formula; symmetry; case; experimental value; theory; remark; result
orthorhombic MgPd6Zn5(010) surface; Cmmm; t_film = 18.4 Å; -; hybrid DFT (HSE06); -; work function φ 4.20 eV
Ta2WB2; -; (100)-oriented film, ≈12-Å-thick layer with the outermost Ta substituted by Nb, indices in the ordered crystal's lattice basis; -; DFT (r2SCAN); -; work function φ 4.03 eV
trigonal YZr2N3(10-10) surface; P-3m1; t_film = 14.2 Å; -; DFT-PBEsol; -; γ_surf 2.98 J/m2
hexagonal BaHfAs2(11-20) surface; P63/mmc; t_film = 6.0 Å; -; DFT (r2SCAN); -; work function φ 3.31 eV
monoclinic Pb2CdSnTe4; P2/m; As on the Te site (As_Te) (next to 1 Cd, 3 Pb and 2 Sn), 4.17% As doping; -; DFT (r2SCAN); -; calculated gap between the highest occupied and lowest unoccupied levels 0.000 eV
tetragonal Na5CuO2S; P4/mmm; -; a = 4.55, c = 8.192 Å (diffraction); DFT (r2SCAN); -; "a-axis lattice constant 4.511 angstrom; unit cell dimension c 8.108 angstrom"
Si5C2Sn3; Cm; -; -; HSE12; -; average DOS within approximately ±0.4 eV of the Fermi level 0.167 states/eV per atom
orthorhombic K2AuSb; Cmcm; neutral Sb vacancy (V_Sb), supercell of 32 atoms; -; DFT (r2SCAN); -; "calculated widest gap in the density of states around E_F 0.833 eV; calculated gap between the highest occupied and lowest unoccupied levels 0.000 eV"
orthorhombic HfTi2N; Cmmm; -; -; DFT-PBEsol; without LO-TO splitting; highest-frequency Γ mode without LO–TO splitting 663 cm-1
cubic TiNiCuAl; F-43m; -; -; DFT (LDA); doubtful: it includes the strain energy of another functional's geometry; enthalpy of formation -0.51 eV atom⁻¹
orthorhombic Nb3B4(010) surface; Immm; t_film = 6.6 Å; -; DFT (r2SCAN); -; average DOS within approximately ±0.2 eV of the Fermi level 0.575 states/eV per atom
CrGa2S4; P-3m1; -; -; rVV10; -; net magnetic moment μ 0.49 μB/atom